Task: estimate the r²SCAN+D3(BJ) result for alpha-stannous oxide (remark: doubtful: the gap is so narrow that the bands may be crossed or inverted).
Answer: calculated band gap 0.05 eV
Experiment gives SnO (P4/nmm) a band gap of 0.7 eV.

Task: estimate the PBE0@PBE result for a sheet of Na2H6SnO6 [R-3] (1 layer).
Answer: calculated band gap 6.39 eV

Task: estimate the DFT-PBE result for a palladium(001) slab (film thickness 5.9 Å).
Answer: calculated band gap 0.00 eV
In the lab, bulk Pd (Fm-3m) shows a band gap of 0 eV (a metal, no gap).

Task: estimate the DFT (LDA) result for a 2D slab of Ga₄TeSeS₂.
Answer: calculated band gap 1.37 eV

Task: estimate the DFT-PBEsol result for a Sn₂SeTe(112̄0) slab [R3̄m] (film thickness 8.6 Å).
Answer: calculated band gap 0.48 eV

Task: estimate the TPSS result for NbTaZr₄HfN₇ [Cm].
Answer: calculated band gap 0.00 eV

Q: What does DFT-PBE give for a (010)-oriented film of InScYN₃ (thickness ≈ 7 Å, indices referred to the ordered cell, Ga substituted for the outermost Y)?
A: The calculated band gap is 0.38 eV.

Q: What does DFT-PBE give for a ScInO₃(100) slab [C2/m] (film thickness 11.5 Å)?
A: The calculated band gap is 1.86 eV.

Q: What does HSEsol give for B1 lithium chloride?
A: The calculated band gap is 7.78 eV.
Experiment gives LiCl (Fm-3m) a band gap of 9.3 eV (NaCl structure).

Q: What does DFT (r2SCAN) give for a titanium arsenide(112̄0) slab [P6₃/mmc] (film thickness 9.0 Å)?
A: The calculated band gap is 0.00 eV.

Q: What does PBE+U give for a (100) film of VO2 (about 9 Å thick)?
A: The calculated band gap is 0.00 eV.

Task: estimate the DFT-PBEsol result for Mg₃Au₂AgY₃ [Amm2].
Answer: calculated band gap 0.00 eV

Task: estimate the hybrid DFT (HSE06) result for the (11-20) surface of Sc3AlN4 [R-3m] (4.6 Å film).
Answer: calculated band gap 0.93 eV

Q: What does DFT-PBE give for NiAl₃ [Pm3̄m]?
A: The calculated band gap is 0.00 eV.
In the lab, NiAl3 (Pnma) shows a band gap of 0 eV (metallic, no gap).

Q: What does DFT (LDA) give for a (010)-oriented film of Al₂Ti (about 12 Å thick, with silicon in place of the outermost aluminum)?
A: The calculated band gap is 0.00 eV.

Task: estimate the hybrid DFT (HSE06) result for Cd₈Se₃STe₄ [P3m1].
Answer: calculated band gap 1.06 eV

Q: What does rVV10 give for a titanium mononitride(110) slab (film thickness 7.5 Å)?
A: The calculated band gap is 0.00 eV.
As measured, bulk TiN (rock-salt (B1), Fm-3m) has a band gap of 0 eV (a metal, no gap).

Task: estimate the HSEsol result for InLuGa₂O₆ [R3].
Answer: calculated band gap 3.89 eV

Q: What does PW91 give for Ga₂InCu₃S₃Se₃ [P31m]?
A: The calculated band gap is 0.00 eV.

Task: estimate the PBE+D3(BJ) result for a 2D slab of TiZrHf₂S₈ [P2/m] (number of layers: 1).
Answer: calculated band gap 0.63 eV

Q: What does hybrid DFT (HSE06) give for GaInAs₂ [Cm]?
A: The calculated band gap is 0.51 eV.
Experimentally, Ga0.5In0.5As (alloy) has a band gap of 0.8 eV (polycrystal, 100 K, direct, n = 5e16 to 2.5e18 cm-3, photoconductivity).

Q: What does DFT-PBEsol give for NbTaSc₂O₈ [C222]?
A: The calculated band gap is 2.33 eV.

Q: What does HSE06@PBE give for RbCsTeSe₄ [Cm]?
A: The calculated band gap is 1.50 eV.

Q: What does HSE03 give for a 2D slab of TiCdBrCl₅?
A: The calculated band gap is 2.87 eV.

Q: What does HSE06@PBE give for a β-silicon carbide(110) slab (slab thickness 6.2 Å, H-passivated)?
A: The calculated band gap is 3.44 eV.
Experimentally, bulk SiC (3C, F-43m) has a band gap of 2.23 eV (298 K, indirect).

Q: What does DFT-PBEsol give for InAlPBi [Pmm2]?
A: The calculated band gap is 0.00 eV.

Q: What does hybrid DFT (HSE06) give for a 2D slab of Ge₄H?
A: The calculated band gap is 0.76 eV.

Task: estimate the DFT-PBE result for SnZn₂SiN₄ [Pc].
Answer: calculated band gap 1.44 eV

Task: estimate the DFT-PBEsol result for a magnesium orthosilicate(010) slab [Pbam] (film thickness 4.4 Å).
Answer: calculated band gap 2.81 eV
In experiments on bulk Mg2SiO4 (forsterite, Pnma), the band gap is 8.7 eV (300 K, normal-incidence specular reflectance).

Q: What does HSE06@PBE give for the (010) surface of CdHgZn2S4 [Cm] (7.9 Å film)?
A: The calculated band gap is 2.81 eV.

Task: estimate the PBE0+D3(BJ) result for the (001) surface of ZnSnO3 [C2/m] (22.9 Å film).
Answer: calculated band gap 3.72 eV
As measured, bulk ZnSnO3 (R-3) has an optical gap of 3.7 eV (at an unstated temperature, by optical absorption).

Q: What does PBE0@PBE give for alpha-lithium metaaluminate [R3̄m]?
A: The calculated band gap is 8.73 eV.